Calculated properties

DFT-r2SCAN run on Ru-Ag compound RuAg3 (P-6m2) (remark: doubtful) finished: net spin moment = 0.4 μB per atom
r2SCAN+SOC run on Fe2GaB2 (iron gallium boride) (Cmmm) finished: density of states within about 0.2 eV of the Fermi energy = 0.191 states/eV per atom, max. atomic spin moment m_s = 1.611 Bohr magnetons, largest orbital moment magnitude on any atom = 0.009 Bohr magnetons
DFT-PBEsol run on chalcopyrite AgAlSe2 (I-42d), at 0.5 GPa finished: cell volume per atom = 24 Å³ per atom; vs experimental value: AgAlSe2 (I-42d) at ambient pressure: volume = 23.83 Å³/atom (diffraction)
DFT-HSE06 run on low-pressure Mg3BN3, (0001) biaxial strain, ε = +1.5% finished: out-of-plane strain normal to (0001) = -0.700 %
MS-B86bl run on Ni-Cu compound NiCu4 (I4/m) finished: density of states within about 0.2 eV of the Fermi energy = 0.428 states/eV per atom
PET-OMAD-S (machine-learned potential) run on Nb-Cu compound NbCu3 (P4/mmm) finished: cell volume per atom = 13 Å³ per atom
MACE-MPA-0 (machine-learned potential) run on Mg2Zn3Te5 (magnesium zinc telluride) (I-4m2), under uniaxial strain of -0.75% in the [110] direction finished: cell volume per atom = 32 Å³ per atom
DFT-HSE06 run on ZnHg3Se2Te2 (R3m) finished: E_f = -0.4 eV/atom
DFT-r2SCAN run on Co2AlSi (cobalt aluminum silicide) (Fm-3m) finished: cell volume per atom = 11 Å³ per atom
PET-MAD-S 1.6 (machine-learned potential) run on V-Ir compound V3Ir (Fm-3m) finished: cell volume per atom = 13 Å³ per atom; vs experimental value: V3Ir (Pm-3n): volume = 13.70 Å³/atom (diffraction)
SOGGA run on TiSiC2 (R3m), +1% uniaxial strain along [0001] finished: strain energy E_s = 1.144 meV per atom, uniaxial stress (tension positive) = 3.260 GPa
MACE-MPA-0 (machine-learned potential) run on Rb (I4/mmm) finished: total energy with respect to the body-centered cubic phase = 0.00 meV per atom
r2SCAN+SOC run on Ca2Ag (I4/mcm) finished: density of states within about 0.2 eV of the Fermi energy = 0.719 states/eV per atom
MACE-MPA-0 (machine-learned potential) run on CsRb2Na3Sb2 (cesium rubidium sodium antimonide) (R-3m) finished: cell volume per atom = 45 Å³ per atom
DFT-r2SCAN run on half-Heusler SnPtZr finished: cell volume per atom = 22 Å³ per atom
DFT-r2SCAN run on TiMoAl4 (Amm2) finished: E_f = -0.3 eV/atom